According to AM05, a free-standing 2D crystal of Ge$_2$SSe has a directional harmonic mean hole mass ⟨1/m$_h$*⟩⁻¹ of 0.348 m₀.

According to DFT (LDA), spinel HgAl$_2$S$_4$ has a calculated energy gap of 1.64 eV.

According to PET-OMat-S (machine-learned potential), In$_4$Ga$_2$P$_3$As$_3$ (Cm, #8) has a formation enthalpy of -0.26 eV atom⁻¹.

At the MACE-MPA-0 (machine-learned potential) level, ZnSiSe$_3$ (R3c, #161) shows a lowest ω$_{opt}$(Γ) (< 0 if imaginary) of -30.87 cm-1.

According to DFT-PBEsol, In$_3$GaAl$_2$N$_6$ (P3m1, #156) (-1% uniaxial strain along [0001]) has an a of 3.340 Å, a c-axis length of 16.17 Å, a ρ of 5.868 g/cm3, a mean nearest-neighbour distance of 1.987 Å, a minimum first-shell coordination distance d$_{min}$ of Ga of 1.943 Å and a distance from Ga to its farthest first-shell neighbor of 2.011 Å.

According to DFT-PBEsol, CoPdSi$_2$ (P2$_1$, #4) (+1.5% uniaxial strain along [010]) has a mean atomic volume of 12.2 Å³/atom.

At the DFT-PBE level, La$_2$VAlO$_6$ (P4/mmm, #123) shows a net magnetic moment μ of 0.19 μB per atom.

At the PBE+D3(BJ) level, TiSn$_3$S$_4$Se$_4$ (P3m1, #156) (+2% uniaxial strain along [0001]) shows a total energy per atom referenced to zero strain of 0.561 meV per atom and an axial stress under uniaxial loading (tensile positive) of 0.585 GPa.

According to MACE-MPA-0+D3(BJ) (machine-learned potential), Y$_3$Si$_6$N$_{11}$ (P4bm, #100) (at 3 GPa) has a mean atomic volume of 11.5 Å³/atom.

At the GFN1-xTB (tight binding) level, WMoS$_4$ (P$\bar{6}$m2, #187) (+1% biaxial strain in the (0001) plane) (remark: doubtful: it relaxed to a cell whose proportions differ from the given one's by over 8%; without LO-TO splitting) shows a highest optical phonon frequency at Γ of 438 cm-1.

At the DFT-r2SCAN level, palladium sulfide (P4$_2$/mmc, #131) (remark: without LO-TO splitting) shows a highest optical phonon frequency at Γ of 410 cm-1. In experiments on PdS (tetragonal PdS, P42/m), the highest zone-centre phonon is 400.1 cm⁻¹ (ceramic, 10 K, Raman scattering).

According to DFT (LDA), IrPtCo$_2$Cu$_2$ (P3m1, #156) (+0.5% uniaxial strain along [0001]) has a net magnetic moment μ of 0.60 μB per atom.